Calculated properties

Formula; Symmetry; Case; Method; Result; measured
monoclinic KLiMgO2; C2/m; -; HSE06; theoretical direct band gap 5.168 eV; -
monoclinic Ca2ZrSnN4; P2/m; at 6 GPa; HSE06; theoretical direct band gap 2.230 eV; -
cubic antiperovskite Ca3GeO; Pm-3m; at 4 GPa; SOGGA11; theoretical direct band gap 0.397 eV; Ca3GeO (Imma) at ambient pressure: band gap 0.8 eV (powder, diffuse reflectance)
tetragonal NaAgAl2S4; I-4; +1% biaxial strain in the (001) plane; HISS; "theoretical direct band gap 4.424 eV; energy relative to the unstrained structure 0.640 meV atom⁻¹; average in-plane stress (σxx + σyy)/2 (tensile > 0) 0.469 GPa"; -